Calculated properties

Q: What does HSE give for a 2D sheet of monoclinic ZnTiAs2S8 (space group C2) (1-layer-thick film)?
A: The calculated min. direct gap is 1.357 eV.

Task: estimate the r²SCAN+rVV10 result for a 2D sheet of rhombohedral Sb2Te3 (space group R-3m) (thickness of 3 layers).
Answer: calculated min. direct gap 0.319 eV

Task: estimate the r²SCAN result for the (11-20) surface of wurtzite InN (space group P63mc) (7.1 Å film).
Answer: calculated min. direct gap 0.849 eV
When bulk InN (P63mc) is measured, the band gap is 0.7 eV (300 K, direct).

Task: estimate the LDA (VWN) result for a 2D sheet of 2H-WSSe (thickness of 2 layers).
Answer: calculated min. direct gap 1.218 eV
When WSSe (alloy, P63/mmc) is measured, the optical gap is 1.77 eV (1 layer, micro-photoluminescence peak).

Q: What does PBE0@PBE give for the monoclinic ordered CdS0.75Se0.25 (010) surface (space group Cm) (thickness t = 4.2 Å)?
A: The calculated min. direct gap is 3.892 eV.

Q: What does HSE06@PBE give for a sheet of MgBrI (space group P3m1) (3 layers)?
A: The calculated min. direct gap is 4.239 eV.

Task: estimate the PW91 result for the α-PbF2 (001) surface (thickness t = 11.5 Å).
Answer: calculated min. direct gap 4.596 eV
When bulk PbF2 (cubic, Fm-3m) is measured, the band gap is 5.0 eV.

Q: What does RPBE give for Cu2InAlO4 (space group C2/m)?
A: The calculated min. direct gap is 1.068 eV.

Task: estimate the GGA-PBE result for trigonal ordered Cd0.25Zn0.75S (space group P3m1).
Answer: calculated min. direct gap 1.505 eV
Experimentally, Cd0.25Zn0.75S (alloy, P63mc) has a band gap of 3.2 eV (film, optical absorption).

Task: estimate the HSE06@PBE result for the beta-Ga2O3 (100) surface (space group C2/m) (thickness t = 11.9 Å).
Answer: calculated min. direct gap 3.944 eV
In experiments on bulk Ga2O3 (β, C2/m), the smallest direct gap is 4.9 eV (ARPES).

Task: estimate the GGA-PBEsol result for the orthorhombic PbSnOF2 (100) surface (space group Pmmn) (thickness t = 15.9 Å).
Answer: calculated min. direct gap 2.376 eV

Task: estimate the GGA-PBEsol result for the trigonal SrCd2Sb2 (11-20) surface (space group P-3m1) (thickness t = 4.8 Å).
Answer: calculated min. direct gap 1.516 eV

Task: estimate the GGA-PBEsol result for wurtzite CdTe.
Answer: calculated min. direct gap 0.542 eV
Experiment gives CdTe (P63mc) a band gap of 1.47 eV (film, UV-Vis absorption).

Q: What does BLYP+D3 give for the wurtzite SiC (11-20) surface (H-terminated 7.7 Å slab)?
A: The calculated min. direct gap is 3.379 eV.
When bulk SiC (3C, F-43m) is measured, the smallest direct gap is 6.0 eV (298 K).

Task: estimate the HSE06@PBE result for monoclinic Sn2PtS3Se3 (space group Cm).
Answer: calculated min. direct gap 1.808 eV

Q: What does LAK give for orthorhombic ordered Si0.5Ge0.5O2 (space group Cmmm)?
A: The calculated min. direct gap is 3.654 eV.

Q: What does HSE06@PBE give for a 2D sheet of triclinic Mo3Se2S4 (space group P1) (1-layer-thick film)?
A: The calculated min. direct gap is 2.212 eV.

Task: estimate the PBE+D3(BJ) result for a 2D sheet of monoclinic HfPtS4 (space group C2/m) (thickness of 2 layers).
Answer: calculated min. direct gap 1.185 eV

Task: estimate the GGA-PBE result for the orthorhombic In3AsSb2 (010) surface (space group Imm2) (thickness t = 13.5 Å).
Answer: calculated min. direct gap 0.230 eV

Task: estimate the HSE result for the (11-20) surface of MgSnCS (space group R3m) (3.8 Å film).
Answer: calculated min. direct gap 1.844 eV

Q: What does GGA-PBEsol give for the (110) surface of SnGe (space group F-43m) (6.5 Å film, hydrogen-capped)?
A: The calculated min. direct gap is 1.180 eV.

Q: What does PBE0 give for the rhombohedral Sc2CSe (11-20) surface (space group R3m) (thickness t = 5.7 Å)?
A: The calculated min. direct gap is 2.106 eV.

Q: What does GGA-PBEsol give for the monoclinic TaVO5 (010) surface (space group P2_1/m) (thickness t = 3.7 Å)?
A: The calculated min. direct gap is 1.915 eV.

Task: estimate the GGA-PBEsol result for a (001) film of SnGeO4 (about 8 Å thick ({101} on the underlying tetragonal axes), with Se for the outermost O) (remark: doubtful: the gap is so narrow that the bands may be crossed or inverted).
Answer: calculated min. direct gap 0.374 eV